* cubic ScCu4Au intermetallic (F-43m, no. 216): PBEsol theoretical band-gap energy 0.00 eV
* triclinic InGa3Te4I4 (P1, no. 1): HSE06+D3(BJ) theoretical band-gap energy 1.61 eV
* cubic ZnPd2Cu intermetallic (Fm-3m, no. 225), ε_biax = +1.6% in the (110) plane: HSE03 theoretical band-gap energy 0.00 eV
* trigonal barium aluminum molybdenum oxide (Ba3Al2MoO9) (P-3m1, no. 164): r2SCAN theoretical band-gap energy 2.07 eV
* tetragonal Ti8Fe2ZnCd intermetallic (I4/mmm, no. 139), +1.5% axial strain along [001] at fixed cross-section: r2SCAN+rVV10 theoretical band-gap energy 0.00 eV
* tetragonal CaCu2SiP (I4mm, no. 107): HISS theoretical band-gap energy 0.00 eV
* monoclinic Te4AsP3Se2 (Cm, no. 8): GW (G0W0 from r2SCAN) theoretical band-gap energy 0.58 eV
* monoclinic TiPt2S3Se3 (Cm, no. 8), constrained to the HfPt2S3Se3 lattice: r2SCAN+D3(BJ) theoretical band-gap energy 0.71 eV
* vacancy-ordered double perovskite cesium hexabromotellurate: LDA theoretical band-gap energy 1.63 eV [expt.: optical gap 2.2 eV (optical)]
* trigonal TaSn2S2Se4 (P3m1, no. 156): HSE06 theoretical band-gap energy 0.00 eV
* monoclinic YLu2F3Br6 (C2/m, no. 12): HSE06+D3(BJ) theoretical band-gap energy 4.84 eV
* SrCaPt2Ga (Imm2), -1% biaxial strain in the (010) plane: LDA theoretical band-gap energy 0.00 eV
* Na2AgP (Cmcm): HSE06 theoretical band-gap energy 1.22 eV
* rhombohedral YCuSTe (R-3m, no. 166): HSE06 theoretical band-gap energy 1.97 eV
* tetragonal magnesium zinc oxide (Mg2ZnO3) (I4/mmm, no. 139), +1.6% axial strain along [001] at fixed cross-section: r2SCAN theoretical band-gap energy 2.97 eV
* rhombohedral Nb2GaAl3 intermetallic (R-3m, no. 166), constrained to the Hf2GaAl3 lattice: HSE06 theoretical band-gap energy 0.00 eV
* monoclinic VW2CN2 (C2, no. 5), pressure: 5 GPa: vdW-DF-C09 theoretical band-gap energy 0.00 eV
* hexagonal FeCo4Mn intermetallic (P6/mmm, no. 191), +2.4% axial strain along [0001] at fixed cross-section: OFR2 (remark: doubtful) theoretical band-gap energy 0.00 eV
* In4GaN2Sb3 (R3m): MS0 theoretical band-gap energy 0.00 eV
* tetragonal Ge5SSe2Te2 (I4mm, no. 107): PBEsol (remark: doubtful: the gap is so narrow that the bands may be crossed or inverted) theoretical band-gap energy 0.13 eV
* Hf2N (I41/amd): r2SCAN theoretical band-gap energy 0.00 eV
* Fr2KH3 (I4/mmm): LDA+SOC theoretical band-gap energy 1.79 eV
* Al2B (P63/mmc), on the lattice of Al2C: rVV10 theoretical band-gap energy 0.00 eV
* monoclinic Zn2CdHgS3Se (Pm, no. 6), ε_biax = +2.4% in the (001) plane: GW (G0W0 from HSE06) theoretical band-gap energy 1.79 eV
* tetragonal Pb4MgTeSe4 (I4/m, no. 87), constrained to the Pb4CdTeSe4 lattice: PBEsol theoretical band-gap energy 0.72 eV
* tetragonal Y2ZnIn intermetallic (P4/mmm, no. 123), uniaxial [001] strain of -1.2%: HSE06 theoretical band-gap energy 0.00 eV
* alpha-dimagnesium tricarbide, +2.25% shear deformation between [001] and [010]: r2SCAN theoretical band-gap energy 1.99 eV
* monoclinic hafnium titanium telluride (HfTiTe6) (Pm, no. 6): rev-vdW-DF2 theoretical band-gap energy 0.00 eV
* monoclinic Ag2ZnSiO4 (Pc, no. 7), ε_biax = -1.5% in the (001) plane: PBEsol theoretical band-gap energy 0.54 eV
* Mg4LiAg2 (R-3m), on the lattice of Mg4PdAg2: PBEsol theoretical band-gap energy 0.00 eV
* cubic cadmium zinc oxide (CdZn3O4) (P-43m, no. 215), constrained to the MgZn3O4 lattice: HSE06 theoretical band-gap energy 2.02 eV [expt.: CdZn3O4 (alloy, P63mc): band gap 2.46 eV (film, near-band-edge luminescence)]
* orthorhombic indium gallium antimonide (InGaSb2) (Pmm2, no. 25): PBEsol+D3(BJ) theoretical band-gap energy 0.00 eV [expt.: Ga0.5In0.5Sb (alloy, F-43m): band gap 0.34 eV]